Computed values

- La2ON in P4/mmm: r2SCAN calculated band gap 0.00 eV
- Nb2MoO8 in P1: HSE06 volume 14.0 Å³ per atom
- CuInZrSe2S in P-3m1, (0001) facet, alternative termination: r²SCAN+rVV10 work function 3.60 eV
- SiAsS in P2/m: HSE06+D3 formation energy -0.34 eV per atom
- LaNiO3 in R-3c, neutral O vacancy: r2SCAN change of the net moment by a vacancy 2 μB
- Y2CdGa3Ge in P-3m1: r2SCAN magnetic moment 0.00 μB per atom
- CuNbMoO6 in P21: r2SCAN volume 11.6 Å³ per atom
- HfTa2Ga4 in I4/mmm: r2SCAN volume 16.8 Å³ per atom
- AgCl in F-43m: r²SCAN+rVV10 magnetic moment 0.00 μB per atom
- Ba3SrCaO(O2)4 in P4/nmm: r2SCAN magnetic moment 0.00 μB per atom
- Ca4Fe14O25 in C2, (10-1) facet: r²SCAN+U surface energy 1.13 J/m²
- MgAgSb in F-43m: r²SCAN+rVV10 shear modulus 22 GPa, Young's modulus 59 GPa; vs experiment: MgAgSb (I-4c2): Young's modulus 55 GPa (polycrystal, nanostructure, indentation)